Computed values

HSE predicts that K4H3F (No. 139) has a ΔH_f of -0.86 eV/atom.
N12 gives BaVN3 (No. 63) (at a pressure of 8 GPa) an atomic volume of 14.2 Å³ per atom.
r²SCAN gives Mn8CN (No. 225) a net magnetization of 2.81 μB per atom.
PET-OMat-S (machine-learned potential) gives Cs3AuC4N4 (No. 161) a ΔH_f of -0.24 eV/atom.
PBEsol on HSE06 bands with spin–orbit coupling predicts that indium(II) telluride (InTe) (No. 160) has an electron mobility averaged over all directions at 300 K of 981.2 cm²/Vs, an ab-plane electron mobility μ_e at T = 300 K of 850.3 cm²/Vs, a μ_e along c at 300 K of 1243 cm²/Vs, an orientation-averaged mobility of holes at 300 K of 343.5 cm²/Vs, a μ_h in the basal plane at 300 K of 155.7 cm²/Vs and a mobility of holes in the c direction at 300 K of 719.0 cm²/Vs. In experiments on InTe (I4/mcm), the hole mobility is 21 cm²/(V s) (polycrystal, 6.8e+19 carriers per cm³, 295 K, Hall mobility, Hall effect and resistivity), the hole mobility is 35 cm²/(V s) (single crystal, 7.5e+19 carriers per cm³, in the basal plane, 300 K, Hall mobility, Hall effect and resistivity along [110]) and the hole mobility is 10 cm²/(V s) (single crystal, 7.5e+19 carriers per cm³, 300 K, Hall mobility, Hall effect and resistivity along c).
GGA-PBEsol gives Ga4SiO8 (No. 12) (biaxially strained by +4.5% in the (001) plane, cell otherwise fixed) a lowest zone-centre optic mode frequency (negative when imaginary) of 56.37 1/cm, a ⟨ε_∞⟩ of 4.013 and a long-wavelength index of refraction (isotropic average) of 2.003.
CHGNet 0.3.0+D3(BJ) (machine-learned potential) gives TeSe2 (R-3m) (remark: doubtful: it relaxed to a cell whose proportions differ from the given one's by over 8%) an atomic volume of 25.9 Å³ per atom.
HSE predicts that low cristobalite (silicon(IV) oxide) (+1% strain applied along the [001] axis) has a calculated energy gap of 7.38 eV. Experimentally, unstrained SiO2 (amorphous) has a band gap of 8.9 eV (approximate).